First-principles data

Mo₂Ti₃ in #166
functional: r²SCAN
volume: 16.3 Å³/atom

boron monosulfide (BS) in #164
functional: PET-OMAD-S+D3(BJ) (machine-learned potential)
volume: 13.0 Å³/atom

Mo2Rh3 in I4/mmm
functional: PBEsol
volume: 14.5 Å³/atom

GeMnTe₄Tl₂ in #121
functional: MACE-MPA-0 (machine-learned potential)
volume: 33.0 Å³/atom
experimental value: volume 30.70 Å³/atom (175 K, diffraction)